First-principles data

Formula, Symmetry, Theory, Remark, Result, experiment
K2YGaTe4, I-4, DFT-HSE06, -, calculated least direct gap 2.13 eV, -
Mn5As2Se2, P3m1, r²SCAN+rVV10, -, calculated least direct gap 0.73 eV, -
TlPaS3, Pnma, DFT-HSE06, -, calculated least direct gap 2.15 eV, -
Fr2Sr2BiAs, P4mm, DFT-HSE06, -, calculated least direct gap 1.21 eV, -
LiMgGaH6, C2, DFT-HSE06, -, calculated least direct gap 5.23 eV, -
NiCoPt2O6, R3, DFT-HSE06, -, calculated least direct gap 3.52 eV; density 9.45 g/cm³, -
CaTaO2N, P1, DFT-HSE06, -, calculated least direct gap 4.80 eV; density 6.73 g/cm³; energy above competing phases 44 meV/atom, "CaTaO2N (orthorhombic perovskite, Pnma): band gap = 2.4 eV (powder, diffuse reflectance)"
BaCaGe, Pnma, DFT-HSE06, -, calculated least direct gap 0.67 eV; density 4.10 g/cm³; energy above competing phases -41 meV/atom, -
RbBaPO4, Pnma, HSEsol, -, calculated least direct gap 7.01 eV; density 4.81 g/cm³; energy above competing phases -34 meV/atom, -
Cs3AuSn2O3, P-3m1, DFT-HSE06, -, calculated least direct gap 1.75 eV, -
Cs3Ho2F9, R3m, DFT-HSE06, 4f levels left out, calculated least direct gap 8.96 eV, -
NaMg4BN4, R-3m, DFT-HSE06, -, calculated least direct gap 2.02 eV, -
CaF2, Fm-3m, DFT-HSE06, -, calculated least direct gap 9.80 eV, smallest direct gap = 12.1 eV (far-UV reflectance)
Tl3SeF, P21/m, DFT-HSE06, -, calculated least direct gap 1.47 eV, -
NaSiH3, R3m, DFT-r2SCAN, -, calculated least direct gap 3.37 eV, -
AgMnSnS4, Imma, DFT-r2SCAN, -, calculated least direct gap 0.28 eV, -
LiBaH3, Pm-3m, DFT-PBE, -, calculated least direct gap 2.70 eV, -
NaSrTaS4, I-4, r²SCANh, -, calculated least direct gap 2.79 eV; density 3.73 g/cm³, -
KPb3BiO5, P4/nmm, DFT-HSE06, -, calculated least direct gap 1.68 eV, -
Cu2PtCl6, C2/m, DFT-HSE06, -, calculated least direct gap 2.19 eV, -
LiMg2GaSe4, I-4, DFT-HSE06, -, calculated least direct gap 3.11 eV; density 3.69 g/cm³; energy above competing phases 15 meV/atom, -
spinel ZnCr2Se4, -, DFT-r2SCAN, -, calculated least direct gap 0.77 eV, "optical gap = 1.28 eV (spinel, optical measurement)"
YAlCl6, P312, DFT-HSE06, -, calculated least direct gap 5.72 eV, -
Rb2Pt3Se4, P6/mmm, HSEsol, -, calculated least direct gap 2.60 eV; density 3.75 g/cm³; energy above competing phases 35 meV/atom, -